Computed values

Compound, Space group, System, Theory, Remark, Result, observed
HfZrO4, Cmmm, +2% uniaxial strain along [100], PET-MAD-S 1.6 (machine-learned potential), -, "strain energy per atom 5.904 meV per atom; σ (uniaxial, tension positive) 7.355 GPa", -
Mn2FePt9, P4/mmm, -, WC, doubtful: it includes the strain energy of another functional's geometry, formation energy -0.30 eV per atom, -
WMoS2Se2, P-6m2, -1% isotropic strain within the (0001) plane, PBE+D3(BJ), -, lattice parameter a 3.182 Å; cell length c 12.46 Å; density 7.627 g/cc; average distance from each atom to its closest neighbor 2.462 Å; minimum distance from Se to its nearest neighbors 2.518 Å; first-shell Se bond distance (max.) 2.518 Å, -
Mn2GeB, Pmn21, -, PBEsol, -, magnetic moment per atom 0.79 μB per atom, -
IrAs3 (iridium triarsenide), Im-3, -, r²SCAN, -, volume 19.3 Å3/atom, volume = 18.97 Å³/atom (diffraction)
TaNbP2, P3m1, -, r²SCAN, doubtful, density of states within about 0.2 eV of the Fermi energy 0.409 states/eV per atom, -
B2 RuAl, Pm-3m, "+2.4% uniaxial strain along [110], other dimensions held", WC+SOC, -, density of states within about 0.2 eV of the Fermi energy 0.822 states/eV per atom; average Fermi velocity 5.283 10⁵ m/s, -
LiAg3O2, Pn-3m, -, r2SCAN+rVV10, doubtful: it includes the strain energy of another functional's geometry, formation energy -0.31 eV per atom, -
Zr4Pt3NiGe4, R3m, -, MACE-MPA-0 (machine-learned potential), -, lowest Γ-point phonon frequency excluding acoustic modes (imaginary reported as negative) 50.19 cm^-1, -
GeSi2, I-4m2, -, GFN1-xTB (tight binding), without LO-TO splitting, maximum zone-center phonon frequency (no LO-TO splitting) 433 cm^-1, -
IrCoGeSi, P21, -, PBE, doubtful, density of states within about 0.2 eV of the Fermi energy 0.263 states/eV per atom, -
GaAl3N4, P-43m, -, SevenNet-l3i5 (machine-learned potential), -, empirically predicted hardness HV 16.12 GPa; polycrystalline longitudinal sound velocity 9.176 km s⁻¹; transverse elastic wave velocity in the polycrystal 5.206 km s⁻¹; Debye temperature (elastic) 777.4 K, -
NaBaZrBiO6, F-43m, +0.5% isotropic strain within the (001) plane, vdW-DF-C09, doubtful, me* 0.33 m_e, -
HfTe2 (hafnium ditelluride), P-3m1, -, PBE+D3(BJ), without LO-TO splitting, maximum zone-center phonon frequency (no LO-TO splitting) 186 cm^-1, -
fcc Ir, Fm-3m, -, PBEsol, doubtful, Debye temperature (elastic) 447.4 K, Debye temperature = 420 K (low-temperature value)
HfTi2TaSi4, Pmmm, at 16 GPa, PBE, -, volume 14.3 Å3/atom, -